Calculated properties

When ScRuGe (P-62m) is calculated with r2SCAN meta-GGA, the ρ is 7.51 g/cm^3, the ΔE vs. competing phases is -119 meV/atom, the cohesive energy of the solid is 5.58 eV atom⁻¹ and the N(EF) is 0.28 per eV per atom.
In the lab, Bi2O2Se (I4/mmm) shows an ionisation energy of 5.1 eV (n-type, valence band level). We ran band alignment in G0W0 (on r2SCAN's bands) on a Bi2O2Se(001) slab (I4/mmm) (remark: about 1.1 eV less on a face of like energy) and found that its E_vac − E_VBM at the G0W0 level is 6.11 eV, its E_vac − E_CBM (G_0W_0) is 4.87 eV and its hole driving force for water oxidation (G0W0, pH 7) is 0.85 eV.
When a Hf2Mn3Ir(0001) slab (P63/mmc) is calculated with r2SCAN meta-GGA, the γ_surf is 2.3 J m-2.
We ran r2SCAN meta-GGA on CoGe (Pm-3m) and found that its bulk modulus K is 176 GPa.
When an ordered Sc0.125Ga0.875N(001) slab (Cm) is calculated with r2SCAN+rVV10, the γ_surf is 1.9 J m-2.
We ran r2SCAN meta-GGA on ZrNbO4F (Cc) and found that its atomic volume is 13 Å³ per atom.
We ran GW (G₀W₀@r2SCAN) on Ga36PN35 (P3m1) (start: r²SCAN) and found that its theoretical band gap Eg is 3.1 eV.
When a NbGaSi(131) slab (Cmcm) is calculated with the study of adsorption in HSE06 (starting from r2SCAN's structures), the energy of oxygen adsorption with the Heyd–Scuseria–Ernzerhof (HSE06) functional is -0.993 eV.
We ran r2SCAN meta-GGA on TiCl (Fm-3m) (no spin) and found that its atomic volume is 16 Å³ per atom.
When Ti4NbBi4 (I4/m) is calculated with r2SCAN meta-GGA, the bulk modulus K is 61 GPa.
We ran r2SCAN+rVV10 on ordered CdTe0.5Se0.5 (I-42d) and found that its ρ is 5.71 g/cm^3, its ΔE vs. competing phases is 7 meV/atom and its cohesive energy of the solid is 2.58 eV atom⁻¹.
When CuMg5O6 (C2/m) is calculated with r2SCAN meta-GGA, the net spin moment is 0.0 μB per atom.
When a Fe2MnSi(110) slab (Fm-3m) (slab: large) is calculated with learned potential, on a structure that it relaxed and DFT didn't, the MLIP adsorption energy of N (MLIP-relaxed structure, no DFT relaxation) is -1.08 eV, the MLIP adsorption energy of O (MLIP-relaxed structure, no DFT relaxation) is -1.11 eV and the ΔΔE_ads(N − O) with both relaxation and energies from a machine-learning interatomic potential and no DFT relaxation is 0.031 eV.
When a Lu3CoC4(112) slab (Immm) is calculated with r2SCAN meta-GGA, the γ_surf is 1.5 J m-2.
We ran r2SCAN+rVV10 on Hg8Cd3IrTe8S4 (Cm) and found that its bulk modulus K is 36 GPa.
We ran r2SCAN meta-GGA on Y4CuS3 (R-3m) and found that its weighted surface energy of the Wulff shape is 0.84 J m-2, its flatness of the equilibrium crystal shape is 1, its elongation of the Wulff shape is 1.02 and its formation energy at a particle size of 5 nm is -1.573 eV atom⁻¹.
We ran r2SCAN meta-GGA on Y4SeS2 (R-3m) and found that its net spin moment is 0.0 μB per atom.
When Mg16InSn15O48 (R3) is calculated with r2SCANh, the atomic volume is 11 Å³ per atom.
When a LiMgRhGa(110) slab (F-43m) is calculated with r2SCAN meta-GGA, the γ_surf is 1.1 J m-2.
When C49 HfSi2 is calculated with r2SCAN meta-GGA, the elongation of the Wulff shape is 1.02, the flatness of the equilibrium crystal shape is 1.19, the Wulff area ratio A_{hkl}/A_total for the dominant form is 27.9 %, the weighted surface energy of the Wulff shape is 1.57 J m-2, the formation energy at a particle size of 5 nm is -0.360 eV atom⁻¹ and the equilibrium morphology sphericity is 0.95.
We ran r2SCAN, with faces that a learned potential relaxed and DFT didn't on Zr4SiC2 (Cmcm) and found that its 5 nm particle formation energy from slabs optimized with a machine learning potential rather than DFT is -0.592 eV atom⁻¹.
We ran r2SCAN+rVV10 on face-centered cubic Pt and found that its net spin moment is 0.0 μB per atom.
We ran r2SCAN meta-GGA on AgAuS (P21/m) and found that its net spin moment is 0.0 μB per atom.
Measurements on Sr3SiO (Pnma) find an optical gap of 0.84 eV (from a Tauc plot for a direct gap, at room temperature, by diffuse reflectance, on a pressed powder). When orthorhombic antiperovskite Sr3SiO is calculated with evGW0, the theoretical band gap Eg is 1.0 eV.
We ran r2SCAN meta-GGA on a Hf2Ta2C3(31-1) slab (C2/m) and found that its r2SCAN molecular adsorption energy of H2 is -0.26 eV.
We ran r2SCAN meta-GGA on SrZrNi2As2 (P63/mmc) and found that its ρ is 6.66 g/cm^3, its ΔE vs. competing phases is -11 meV/atom, its cohesive energy of the solid is 4.70 eV atom⁻¹ and its N(EF) is 0.34 per eV per atom.
We ran r2SCAN meta-GGA on an YHf2N3(10-10) slab (P63/mmc) and found that its γ_surf is 1.8 J m-2.
In the lab, CdSnO3 (R-3) shows a band gap of 3.07 eV (ilmenite). When ilmenite CdSnO3 (R-3) is calculated with DD-RSH-CAM with spin-orbit coupling, the theoretical band gap Eg is 3.9 eV.
When ordered GeTe0.75Se0.25 (P-1) is calculated with r2SCAN+D4, the bulk modulus K is 23 GPa.
When a Pd4Ag3(0001) slab (R-3m) (slab: large) is calculated with RPBE, the O adsorption energy (RPBE) is 1.41 eV.
When the (20-3) surface of Mo2Pd3 (C2/m) is calculated with r2SCAN meta-GGA, the workfunction is 4.7 eV.
In experiments on SnS (Pnma), the bulk modulus is 36.6 GPa (synchrotron powder XRD under pressure). When orthorhombic SnS (Pnma) is calculated with r2SCAN+rVV10, the bulk modulus K is 33 GPa.